{"formula": "Ba3SnO", "sg": "Imma", "xc": "r2SCAN meta-GGA", "lattice constant a [Å]": 7.731, "lattice constant b [Å]": 10.94, "lattice constant c [Å]": 7.744, "observed": "a = 7.676, b = 10.856, c = 7.676 Å (single crystal, 100 K, single-crystal XRD, on the paper's own axes)"}
{"formula": "monoclinic Hg3SSe2", "sg": "Cc, #9", "xc": "r2SCAN meta-GGA", "lattice constant a [Å]": 7.464, "lattice constant b [Å]": 12.94, "lattice constant c [Å]": 7.462, "density [g/cm³]": 7.735, "mean distance to the nearest neighbour [Å]": 2.604, "β of the conventional cell [°]": 109.4}